1. TaMo2TiS8 in P-6m2: r2SCAN+D3(BJ) formation enthalpy -1.18 eV/atom
2. Ni3Pt2Mo3Mn2 in P4/mmm, on the lattice of Mn2Fe3Pt2Ni3: AM05 net spin moment 0.66 μ_B/atom
3. ZrCaSeO6 in P312: r2SCAN density 4.371 g cm⁻³, mean nearest-neighbor separation 1.908 Å, lattice parameter a 5.219 Å, unit-cell parameter c 4.932 Å, ⟨d⟩ from the Se site to its 6 NNs 1.810 Å
4. PbBe3S4 in P-43m: MS-PBEl hole effective mass (harmonic mean over directions) 0.655 m_e
5. Zn2CoY3 in P4/mmm, at 2 GPa: r2SCAN mean atomic volume 21.1 Å3/atom
6. Lu6IrTeSe in P-62c: r2SCAN formation enthalpy -0.93 eV/atom
7. CsUAuTe3 in Cmcm, +1.2% biaxial strain in the (010) plane: v2-sregTM net spin moment 0.33 μ_B/atom
8. Co4Ga3Pb in R-3m: r2SCAN mean atomic volume 13.3 Å3/atom
9. NaAgRuCl6 in P312: MACE-MPA-0 (machine-learned potential) mean atomic volume 26.5 Å3/atom
10. In2Sc3YN6 in Amm2, -2.4% biaxial strain in the (001) plane: rSCAN hole effective mass (harmonic mean over directions) 0.609 m_e, total energy per atom referenced to zero strain 17.40 meV/atom, average in-plane stress (σxx + σyy)/2 (tensile > 0) -9.625 GPa
11. ZrO2 in C2/m: HSE06@PBE calculated minimum direct band gap 6.660 eV; vs experiment: ZrO2 (monoclinic, P21/c): smallest direct gap 5.3 eV (electron energy loss spectroscopy)
12. Pd2Ni2Pt4Mg in Imm2: r2SCAN+rVV10 (remark: doubtful: it includes the strain energy of another functional's geometry) formation enthalpy -0.23 eV/atom
13. WCoGe in Pnma: AM05 (remark: doubtful: it includes the strain energy of another functional's geometry) formation enthalpy -0.08 eV/atom
14. ordered In0.5Ga0.5Se in P3m1: LDA mean atomic volume 26.2 Å3/atom
15. ZnV4C2As in P-6m2, +1.5% uniaxial strain along [11-20]: r2SCAN+D3(BJ)-ATM N(E) within ~0.2 eV of EF 0.511 states/eV per atom, total energy per atom referenced to zero strain 2.351 meV/atom, uniaxial stress (tension positive) 4.145 GPa
16. SnPS3 in R-3: LDA calculated minimum direct band gap 1.607 eV